Task: estimate the LC-ωPBE result for Ag2CdGeS4 (Pmn21).
Answer: calculated largest energy gap near the Fermi level 6.877 eV and calculated gap between the highest occupied and lowest unoccupied levels 6.877 eV
When Ag2CdGeS4 (Pna21) is measured, the optical gap is 2.32 eV (at an unstated temperature, by diffuse reflectance spectroscopy).